{"formula": "Zr2Co2BiSb", "sg": "P-4m2", "case": "1/1 superlattice", "xc": "GW (G₀W₀@HSE06)", "calculated band gap [eV]": 1.21}
{"formula": "MgCdS2", "sg": "R3m", "xc": "r2SCAN+rVV10", "formation energy [eV per atom]": -1.25}
{"formula": "Cu", "sg": "R-3m", "xc": "DFT (PBEsol)", "resistivity times mean free path, ρλ (in the basal plane) [10⁻¹⁶ Ω m²]": 6.668, "resistivity times mean free path, ρλ (along c) [10⁻¹⁶ Ω m²]": 7.076, "energy relative to the fcc structure [meV/atom]": 3.65}
{"formula": "L12 yttrium trialuminide", "xc": "r2SCAN meta-GGA", "calculated band gap [eV]": 0.00}
{"formula": "Cs2SeN2", "sg": "R-3m", "xc": "r2SCAN meta-GGA", "volume [Å³ per atom]": 31.3}
{"formula": "akimotoite (magnesium metasilicate)", "sg": "R-3", "case": "ε_[0001] = +1.5%, uniaxial", "xc": "DFT (PBEsol)", "volume [Å³ per atom]": 8.9, "expt.": "unstrained MgSiO3 (R-3): volume = 8.75 Å³/atom (diffraction)"}
{"formula": "ferroelectric sodium nitrite", "xc": "PBEsol+D3", "volume [Å³ per atom]": 12.9, "expt.": "volume = 13.00 Å³/atom (30 K, diffraction)"}
{"formula": "Sc2TaNbO8", "sg": "P2", "xc": "r2SCAN meta-GGA", "remark": "without LO-TO splitting", "highest zone-center phonon frequency [cm⁻¹]": 827}
{"formula": "MgZnO2", "sg": "P63mc", "case": "at 9 GPa", "xc": "r2SCAN meta-GGA", "lattice constant a [Å]": 3.178, "lattice constant c [Å]": 10.22, "density [g/cm³]": 4.519, "mean distance to the nearest neighbour [Å]": 1.932, "shortest distance from O to its first shell of neighbours [Å]": 1.925, "longest distance from O to its first shell of neighbours [Å]": 1.949}
{"formula": "Au8SF6", "sg": "R-3", "xc": "HSE06 hybrid DFT", "calculated smallest direct gap [eV]": 1.636}
{"formula": "PbMg3SeTe3", "sg": "Pmm2", "xc": "EV93", "hole mass (harmonic mean over directions) [m_e]": 0.819}
{"formula": "Al3P2Sb", "sg": "I-4m2", "case": "+1% biaxial strain in the (001) plane", "xc": "r2SCAN meta-GGA", "energy relative to the unstrained cell [meV/atom]": 1.697, "mean in-plane stress, positive in tension [GPa]": 1.160}
{"formula": "silver thiophosphate", "sg": "I-42m", "xc": "r2SCAN meta-GGA", "remark": "without LO-TO splitting", "highest zone-center phonon frequency [cm⁻¹]": 488}
{"formula": "Ba2HgO2Br2", "sg": "C2/m", "xc": "DFT (PBEsol)", "shear modulus (Hill average) [GPa]": 15.54, "Young's modulus (Hill average) [GPa]": 41.08, "Poisson's ratio (Hill average)": 0.322, "longitudinal speed of sound in a polycrystal [km/s]": 3.090, "transverse speed of sound in a polycrystal [km/s]": 1.585}
{"formula": "BaSrHf3S8", "sg": "Cm", "xc": "MVS", "remark": "doubtful", "mean electron effective mass [electron masses]": 0.72}
{"formula": "MnCuGa", "sg": "P63/mmc", "xc": "r2SCAN meta-GGA", "density of states within about 0.2 eV of the Fermi level [states/eV per atom]": 0.485, "spin polarisation near the Fermi level [%]": -54.30, "largest spin moment on one atom [μB]": 3.804}
{"formula": "LaRu2GeP", "sg": "I4mm", "xc": "mBEEF", "density of states within about 0.2 eV of the Fermi level [states/eV per atom]": 0.414}
{"formula": "CuAu-ordered InGaP2", "case": "ε_[001] = +1%, uniaxial", "xc": "DFT (PBEsol)", "energy relative to the unstrained cell [meV/atom]": 0.522, "uniaxial stress, positive in tension [GPa]": 0.761}
{"formula": "ScHfPtZn", "sg": "P4mm", "xc": "DFT (PBEsol)", "remark": "doubtful", "density of states within about 0.2 eV of the Fermi level [states/eV per atom]": 0.522, "mean Fermi velocity [10⁵ m/s]": 3.819}
{"formula": "Zn2PN3", "sg": "Cmc21", "case": "-1% biaxial strain in the (010) plane", "xc": "SevenNet-0+D3(BJ) (machine-learned potential)", "energy relative to the unstrained cell [meV/atom]": 1.996, "mean in-plane stress, positive in tension [GPa]": -3.063}
{"formula": "RbK3Na2As2", "sg": "P3m1", "case": "ε_[11-20] = -3%, uniaxial", "xc": "PET-OMat-S (machine-learned potential)", "remark": "without LO-TO splitting", "highest zone-center phonon frequency [cm⁻¹]": 170}
{"formula": "MgLa3O", "sg": "Pm-3m", "xc": "DFT (PBEsol)", "remark": "doubtful", "density of states within about 0.2 eV of the Fermi level [states/eV per atom]": 0.692}
{"formula": "Ni2Al", "sg": "Fd-3m", "case": "using the Ni2In cell parameters", "xc": "HSE06 hybrid DFT", "remark": "doubtful: the run may have ended in a false, metastable or unconverged electronic or spin state; without LO-TO splitting", "highest zone-center phonon frequency [cm⁻¹]": 392}
{"formula": "hexagonal Sb2Te", "sg": "P-3m1", "xc": "LDA+SOC", "density of states within about 0.2 eV of the Fermi level [states/eV per atom]": 0.075}